DFT results

We ran r2SCAN+rVV10 on RuTe2 (space group Pa-3) and found that its calculated band-gap energy is 0.25 eV. In experiments on it, the band gap is 0.39 eV (single crystal, optical absorption). We ran r2SCAN+D4 on SbAs3Te2S4 (space group P2_1, no. 4) and found that its average volume per atom is 27.8 Å^3/atom.